First-principles data

Crystal  Space group  Case  lab value  Method  Remark  Result
BCK  P6<sub>3</sub>/mmc  -  -  LDA  -  wavenumber of the lowest-lying optical phonon at the Brillouin zone centre (negative if imaginary) 105.1 cm-1
HfI<sub>6</sub>V  C2/m  (0001) plane strained biaxially by -0.75%  -  HSE06+D3(BJ)  -  magnetic moment per atom 0.00 μB/atom
Ti4AuSiN2  P-6m2  -  -  r2SCAN+SOC  -  formation enthalpy -1.28 eV per atom
KAgGa2S4  I-42m  -  -  PET-MAD-S 1.6 (machine-learned potential)  -  wavenumber of the lowest-lying optical phonon at the Brillouin zone centre (negative if imaginary) 33.76 cm-1
O<sub>7</sub>Si<sub>2</sub>SrZr  C2  -  -  r²SCAN  -  formation enthalpy -3.33 eV per atom
AuCu<sub>4</sub>Hf  F-43m  -  -  vdW-DF-C09  -  calculated band gap 0.00 eV
C<sub>3</sub>N<sub>3</sub>Ta<sub>2</sub>Ti<sub>4</sub>  P3m1  -  -  PBEsol  -  formation enthalpy -1.18 eV per atom
HgPbS<sub>2</sub>  P-4m2  -  -  PBE0+SOC  -  mean atomic volume 30.3 Å³ per atom
CdPb<sub>5</sub>Se<sub>3</sub>Te<sub>3</sub>  P3m1  -  -  PET-OMAD-S (machine-learned potential)  -  bulk modulus B 36 GPa
LaS<sub>3</sub>TeTl<sub>2</sub>Y  Pm  -  -  LDA  doubtful: it includes the strain energy of another functional's geometry  formation enthalpy -1.38 eV per atom
Ca<sub>2</sub>F<sub>7</sub>K<sub>3</sub>  I4/mmm  -  -  r²SCAN  -  effective mass of electrons 0.59 m_0
IrNbTa<sub>2</sub>  Fm-3m  -  -  mBEEF  -  formation enthalpy -0.44 eV per atom
AgY<sub>2</sub>  P4/mmm  -  -  HSEsol+SOC  -  N(E) within ~0.2 eV of E<sub>F</sub> 0.860 states/eV per atom
kesterite copper zinc tin selenide  -  -  highest zone-centre phonon 236 cm⁻¹ (powder, Raman)  r²SCAN  without LO-TO splitting  top zone-centre optical mode 225 cm-1
caesium calcium iodide (CsCaI<sub>3</sub>)  Cmcm  -  -  HSE06  -  bulk modulus B 13 GPa
CdScGaSe2Te2  C2  -  -  PBEsol  -  mean atomic volume 30.6 Å³ per atom
orthorhombic potassium niobium oxide  -  -  volume 12.94 Å³/atom (diffraction)  r²SCAN  -  mean atomic volume 13.0 Å³ per atom
Au<sub>3</sub>Hf<sub>2</sub>Mg  P4/mmm  at 7.5 gigapascals  -  PBEsol  without LO-TO splitting  top zone-centre optical mode 273 cm-1
AlBCr<sub>2</sub>  P6<sub>3</sub>/mmc  ε_[11-20] = -1.6%, uniaxial  -  HSE06  -  calculated band gap 0.00 eV
Mo<sub>4</sub>TaTiW<sub>2</sub>  P4/mmm  -  -  PBEsol  -  formation enthalpy -0.14 eV per atom
RhAl  P42/mmc  -  -  AM05  -  calculated band gap 0.00 eV
zinc-blende BeSe  F-43m  -2.4% biaxial strain in the (111) plane  unstrained BeSe (zincblende, F-43m): smallest direct gap 5.5 eV (direct gap at zone centre)  GW (G0W0 from HSE06)  -  calculated lowest direct bandgap 6.008 eV
layered perovskite O<sub>4</sub>Sr<sub>2</sub>V  -  (100) plane strained biaxially by +1.6%  unstrained O4Sr2V (I4/mmm): volume 13.22 Å³/atom (diffraction)  MACE-MPA-0 (machine-learned potential)  -  mean atomic volume 14.0 Å³ per atom
BrCl<sub>5</sub>Cs<sub>2</sub>Pb<sub>2</sub>  Cm  -  -  GW (G0W0 from HSE06)  -  calculated lowest direct bandgap 5.342 eV